* MoTe$_{4}$W, 2D slab, both in-plane lattice constants changed by +2%: DFT (LDA) reciprocal of the direction-averaged inverse hole effective mass 0.491 m_0
* GeSi$_{14}$Sn (space group P-42m, No. 111): PET-MAD-S 1.6 (machine-learned potential) single-crystal elastic constant C44 62.54 GPa
* Bi2S3, sheet: hybrid DFT (HSE06) calculated E$_{g}$ 1.72 eV
* antiperovskite Sc3InN (space group Pm-3m): PET-OMat-S (machine-learned potential) ΔH$_{f}$ -1.15 eV/atom
* AlGaN$_{4}$Sc$_{2}$ (space group Cm, No. 8): r2SCAN+rVV10 calculated E$_{g}$ 1.43 eV
* SnWO5 (space group I4mm): DFT (PBE) (remark: doubtful) reciprocal of the direction-averaged inverse hole effective mass 1.610 m_0
* AsGa$_{2}$N (space group P3m1, No. 156), +2% [11-20] uniaxial strain: MACE-MPA-0 (machine-learned potential) strain energy 1.507 meV atom⁻¹, uniaxial tensile stress (negative in compression) 1.428 GPa
* LiCl (space group P63mc): PBE+D3 calculated E$_{g}$ 6.00 eV [measured: LiCl (Fm-3m): band gap 9.4 eV]
* LaSc (space group P4/mmm, No. 123): DFT (r2SCAN) (remark: doubtful: it relaxed to a cell whose proportions differ from the given one's by over 8%) calculated E$_{g}$ 0.00 eV
* HfN$_{2}$Ti (space group P-6m2, No. 187), -1% equibiaxial strain in (11-20): DFT (PBEsol) average DOS within approximately ±0.2 eV of the Fermi level 0.253 states/eV per atom, strain energy 4.347 meV atom⁻¹, mean in-plane stress σ$_{∥}$ (positive = tensile) -6.617 GPa
* Mn$_{9}$Ni$_{2}$Pt (space group P4/mmm, No. 123): DFT (PBEsol) (remark: not the ground state; doubtful) ΔH$_{f}$ -0.01 eV/atom
* BN$_{4}$Sc$_{2}$Y (space group I4/mmm, No. 139): DFT (PBEsol) ΔH$_{f}$ -1.07 eV/atom
* GaIn$_{2}$P$_{3}$ (space group Cm, No. 8), -1.5% equibiaxial strain in (001): PET-OMAD-S (machine-learned potential) strain energy 4.810 meV atom⁻¹, mean in-plane stress σ$_{∥}$ (positive = tensile) -2.214 GPa
* Fe$_{4}$Si$_{3}$Sn (space group R3, No. 146): DFT (PBEsol) density 7.332 g/cm3, ⟨d$_{NN}$⟩ 2.327 angstrom, lattice parameter a 6.408 angstrom, cell length c 8.147 angstrom, mean Sn-site bond distance (CN = 13) 2.679 angstrom
* K$_{3}$RbSeTe$_{4}$ (space group R3m, No. 160): DFT (PBE) calculated direct band gap 0.989 eV
* BiNbO$_{6}$Sn$_{2}$ (space group P4/mmm, No. 123): DFT (PBEsol) average DOS within approximately ±0.2 eV of the Fermi level 0.252 states/eV per atom
* C$_{6}$GeSi$_{7}$ (space group Imm2, No. 44): PET-OMat-S (machine-learned potential) incompressibility 174 GPa
* sudburyite (palladium antimonide) (space group P6$_{3}$/mmc, No. 194): revTPSS volume per atom 20.1 Å³/atom [measured: volume 20.10 Å³/atom (diffraction)]
* ZrSi2O6 (space group C222): DFT (LDA) ΔH$_{f}$ -3.23 eV/atom
* LaBi2FeO6 (space group R3): PET-OMat-S (machine-learned potential) frequency of the lowest Γ-point optical mode (negative values denote imaginary frequencies) 75.46 cm^-1
* Al$_{5}$GaP$_{6}$ (space group P31m, No. 157), +1.6% biaxial strain in (0001), no Poisson relaxation: PET-MAD-S 1.6 (machine-learned potential) frequency of the lowest Γ-point optical mode (negative values denote imaginary frequencies) 105.9 cm^-1
* PtS$_{4}$Sn (space group C2/m, No. 12): DFT (r2SCAN) calculated E$_{g}$ 1.04 eV
* N$_{3}$NbTaV (space group Pm, No. 6): DFT (r2SCAN) shortest Nb–neighbor distance in the first coordination shell 2.157 angstrom, maximum first-shell bond length around niobium 2.216 angstrom
* MoTa (space group Pm-3m, No. 221), under +1.8% shear between [001] and [110]: EAM (force field) (remark: without LO-TO splitting) highest phonon wavenumber at q = 0 (without LO–TO splitting) 181 cm^-1
* N$_{5}$Nb$_{4}$Ta (space group R-3m, No. 166), P = 16 GPa: DFT (PBEsol) lattice parameter a 3.054 angstrom, cell length c 37.34 angstrom, density 10.28 g/cm3, ⟨d$_{NN}$⟩ 2.152 angstrom, shortest Ta–neighbor distance in the first coordination shell 2.143 angstrom, maximum first-shell bond length around tantalum 2.143 angstrom
* HfZrGe2O8 (space group C222): CHGNet 0.3.0 (machine-learned potential) volume per atom 12.8 Å³/atom
* Pb$_{2}$SSe (space group R-3m, No. 166): DFT (PBE) ΔH$_{f}$ -0.55 eV/atom
* Pb$_{7}$S$_{6}$Se (space group C2/m, No. 12), uniaxially strained by +2% along [001], zero transverse strain: DFT (PBEsol) strain energy 2.721 meV atom⁻¹, uniaxial tensile stress (negative in compression) 1.659 GPa
* GaSbSe$_{2}$Te, 2D slab: hybrid DFT (HSE06) calculated direct band gap 1.474 eV
* normal spinel magnesium orthostannate: DFT (PBE) incompressibility 140 GPa
* Ge$_{4}$Li$_{9}$ (space group P6$_{3}$/mmc, No. 194): RPBE average DOS within approximately ±0.4 eV of the Fermi level 0.205 states/eV per atom
* InN (space group P63/mmc): DFT (PBEsol) Voigt–Reuss–Hill shear modulus 41.95 GPa, Hill Young's modulus E$_{H}$ 116.1 GPa, energy difference ΔE with respect to the wurtzite phase 334.6 meV atom⁻¹, ν$_{H}$ 0.383